mBJ+SOC run on Ge2Sb2S5 in Cm finished: calculated VBM–CBM gap = 0.64 eV
PET-MAD-S 1.6 (machine-learned potential) run on Ti₄C₃N in Pm3̄m, no. 221 finished: volume = 10.1 Å³/atom
PBEsol run on AlBP₂ in P3m1, no. 156, lattice fixed to that of GaBP₂ finished: avg. NN distance rNN = 2.069 Å, mean distance between the aluminum site and the 4 closest atoms = 2.276 Å
PBE+D3(BJ) run on wurtzite GaSb in P63mc finished: volume = 28.7 Å³/atom
GFN1-xTB (tight binding) run on Al₄SbPAs₂ in Pm, no. 6, [001] axis strained uniaxially by +1.5% (remark: without LO-TO splitting) finished: top zone-centre optical mode = 407 cm⁻¹
PET-OMAD-S (machine-learned potential) run on hexagonal close-packed Al, strained +3% in shear between [11̄00] and [112̄0] finished: total energy per atom referenced to zero strain = 1.309 meV per atom, σ_shear = 0.841 GPa
RPBE run on Hg₂AsF in R3m, no. 160 finished: density of states within about 0.2 eV of the Fermi energy = 0.223 states/eV per atom
r2SCAN run on WTaC₂ in P4/mmm, no. 123, ε_biax = +1.2% in the (100) plane finished: length of lattice vector c = 4.484 Å, density ρ = 14.75 g/cm³, avg. NN distance rNN = 2.209 Å, shortest C–neighbor distance in the first coordination shell = 2.209 Å, largest C–ligand distance in the first coordination shell = 2.242 Å, out-of-plane strain normal to (100) = -0.867 %
PBE run on SnGe7Si2 in R3m, -2% biaxial strain in the (0001) plane finished: density of states within about 0.2 eV of the Fermi energy = 0.077 states/eV per atom, total energy per atom referenced to zero strain = 9.236 meV per atom, average in-plane stress (tensile positive) = -2.984 GPa
LDA run on BiAuS₂ in P3m1, no. 156 (remark: doubtful: it includes the strain energy of another functional's geometry) finished: ΔHf = 0.02 eV/atom
MACE-MPA-0 (machine-learned potential) run on corundum-type Ti₂O₃ in R3̄c, no. 167, ε_biax = +1% in the (101̄0) plane finished: total energy per atom referenced to zero strain = 1.327 meV per atom, average in-plane stress (tensile positive) = 2.103 GPa
PBE+D3(BJ) run on TeI₂ in P4₂/mnm, no. 136 finished: cell length a = 8.275 Å, length of lattice vector c = 4.076 Å, density ρ = 4.539 g/cm³, avg. NN distance rNN = 3.002 Å, shortest Te–neighbor distance in the first coordination shell = 3.002 Å, largest Te–ligand distance in the first coordination shell = 3.002 Å
GLLB-SC run on SnS, sheet, on the lattice of SnSe (remark: doubtful) finished: reciprocal of the direction-averaged inverse hole effective mass = 0.261 mₑ
PBEsol run on V₃Sb₇ in Im3̄m, no. 229 finished: density of states within about 0.4 eV of the Fermi energy = 0.910 states/eV per atom
PBE run on LaLuAl2O6 in P4/mmm, at 6 GPa finished: ΔV/V = -2.796 %
HSEsol run on Ca₃NBi in Pm3̄m, no. 221, lattice fixed to that of Sr₃NBi finished: calculated smallest valence-to-conduction band gap at the same k-point = 0.634 eV
PW91 run on AlRuBi₂O₆ in Fm3̄m, no. 225 finished: density of states within about 0.2 eV of the Fermi energy = 0.431 states/eV per atom, electron spin polarization in an energy window around EF = -23.04 %
PBE run on SnNi₂Nd₆ in Immm, no. 71 finished: cell length a = 9.443 Å, cell parameter along the b axis = 10.21 Å, length of lattice vector c = 10.50 Å
SCAN run on MnSi in P63/mmc finished: total magnetic moment per atom = 1.47 Bohr magnetons per atom; vs experiment: MnSi (P213): saturation moment per atom 0.2 μB (below Curie temperature)
LDA run on Sn₂Zr₂SSe₇ in Cm, no. 8, ε_biax = -1.5% in the (100) plane finished: calculated VBM–CBM gap = 0.00 eV
PBEsol run on antiperovskite InLa₃N (remark: without LO-TO splitting) finished: top zone-centre optical mode = 313 cm⁻¹
RPBE run on ScGaO₃ in Cm, no. 8, lattice fixed to that of GaAlO₃ finished: calculated VBM–CBM gap = 3.29 eV
PBEsol run on GaIn₂Sb₃ in Imm2, no. 44 finished: volume = 32.5 Å³/atom
PBEsol run on AlMn₂Nb in Fm3̄m, no. 225 finished: volume = 13.0 Å³/atom
PBE run on K2CuFeBr6 in P4/mmm finished: density of states within about 0.2 eV of the Fermi energy = 0.482 states/eV per atom, electron spin polarization in an energy window around EF = -46.34 %
PBEsol run on NbSiC₂ in R3m, no. 160, Pm ordering, 50% unlike pairs (remark: doubtful: it includes the strain energy of another functional's geometry) finished: ΔE vs. R3m order = -0.016 meV per atom
Stillinger-Weber (force field) run on Cd6S5Se in P3m1 finished: G_Hill = 39.60 GPa, isotropic Young's modulus in the Voigt–Reuss–Hill (VRH) scheme = 97.30 GPa, elastic constant C11 = 114.6 GPa, elastic constant C12 = 34.53 GPa, elastic constant C13 = 30.09 GPa, elastic constant C33 = 119.1 GPa
AM05 run on CoMnTe₂ in Pmma, no. 51, ε_biax = -3% in the (001) plane finished: total magnetic moment per atom = 0.55 Bohr magnetons per atom
rSCAN run on CrInSrO₄ in I4mm, no. 107 (remark: not the ground state) finished: calculated VBM–CBM gap = 0.00 eV
PBE+U run on Eu3Ge2Si3 in P-62c finished: volume = 25.2 Å³/atom
WC run on α-quartz GeO₂ in P3₂21, no. 154, [11̄00] axis strained uniaxially by +0.75% finished: volume = 13.3 Å³/atom; vs experiment: unstrained GeO2 (P3221): volume 13.53 Å³/atom (diffraction)
PBE+D3 run on ZnHg₂S₃ in C2, no. 5 finished: reciprocal of the direction-averaged inverse hole effective mass = 0.815 mₑ